First-principles data

Formula; Symmetry; System; Functional; Remark; Result; experimental value
GeWO5; Pmma; -; PBE; -; "a-axis lattice constant 6.766 Å; b-axis lattice constant 3.730 Å; length of lattice vector c 6.179 Å; mass density 7.166 g/cc; mean nearest-neighbour distance 1.898 Å; shortest Ge nearest-neighbour distance 1.863 Å"; -
Ge3Si5; Cmm2; +1.6% uniaxial strain along [010]; r2SCAN; -; "ΔE vs. the undeformed cell 2.593 meV atom⁻¹; stress along the uniaxial loading direction (positive for tension) 2.587 GPa"; -
α-cristobalite SiO2; P4_12_12; -; PBEsol; -; V/N 15 Å³ per atom; volume = 14.27 Å³/atom (296 K, diffraction)
In2YAlN4; I-42m; -; PBE; -; "mass density 5.577 g/cc; mean nearest-neighbour distance 2.033 Å; a-axis lattice constant 5.027 Å; length of lattice vector c 9.462 Å; mean Y-site bond distance (CN = 4) 2.264 Å"; -
Gd2O2Se; P-3m1; -; PBE; -; computed E_gap 1.3 eV; band gap = 3.6 eV (powder)
TiSnS4; I-4m2; -; PBE; -; "mass density 3.331 g/cc; mean nearest-neighbour distance 2.447 Å; a-axis lattice constant 4.928 Å; length of lattice vector c 12.10 Å; mean S-site bond distance (CN = 3) 2.505 Å"; -
LaFe4Sb12; Im-3; -; MACE-MPA-0 (machine-learned potential); -; V/N 22 Å³ per atom; -
Li2NiZrS4; P2/m; -; PBE; -; computed E_gap 0.0 eV; -
Na2CoGaO4; P-3m1; -; PBEsol; doubtful: it includes the strain energy of another functional's geometry; formation energy per atom -1.7 eV atom⁻¹; -
Na6SnWO8; P2; +1.2% biaxial strain in the (001) plane; PBEsol; -; "longest center-to-vertex distance in the O coordination polyhedron 2.409 Å; out-of-plane strain ε⊥ for the (001) orientation -0.392 %"; -
Y2PtZn; P4/mmm; -; SevenNet-l3i5 (machine-learned potential); -; "C44 24.15 GPa; νH 0.376; longitudinal wave velocity of the polycrystalline aggregate 3.719 km s⁻¹; S-wave velocity of the polycrystalline material 1.656 km s⁻¹; Debye temperature from elastic constants 197.3 K"; -
Au3CuSn4; P2/m; -; PET-OMat-S (machine-learned potential); -; formation energy per atom -0.2 eV atom⁻¹; -